BaCo2V2O8 [I41/acd], (110) surface, ending in half a plane of Ba2Co2 over 2 O, from the bulk band edges / r²SCAN+U / ionization potential 5.47 eV
MnGeO3 [No. 15], (110)-oriented surface, outermost layer O, subsurface Mn, from the bulk band edges / r²SCAN+U / ionization potential 5.91 eV
Cs2RbYF6 [Fm-3m], (210) surface, ending in F over RbYF2, from the bulk band edges / r2SCAN / ionization potential 7.59 eV
Sr14Al8Ge3 [No. 148], (01-12)-oriented surface, outermost layer 2 Sr, subsurface Al, from the bulk band edges / HSE06 / ionization potential 2.90 eV
Sb2Se3 [No. 12], (201)-oriented surface, outermost layer Se, subsurface Se and Sb, from the bulk band edges / HSE06 / ionization potential 5.39 eV [observed: Sb2Se3 (orthorhombic, Pbnm setting, Pnma): ionisation energy 5.13 eV ((100) face, XPS valence band edge and secondary electron cut-off)]
ZnTe [No. 181], (10-10)-oriented surface, outermost layer half a layer of Zn2Te2, subsurface ZnTe, from the bulk band edges / r²SCAN+rVV10 / ionization potential 5.15 eV [observed: ZnTe (F-43m): ionisation energy 5.79 eV]
Ag2InGaSe4 [No. 82], (101)-oriented surface, outermost layer Se, subsurface Ga, Se and In, from the bulk band edges / r²SCAN+rVV10 / ionization potential 5.72 eV
chalcopyrite In0.5Ga0.5Sb, (101)-oriented surface, outermost layer half a layer of Sb, subsurface Ga, from the bulk band edges / HSE06 / ionization potential 4.72 eV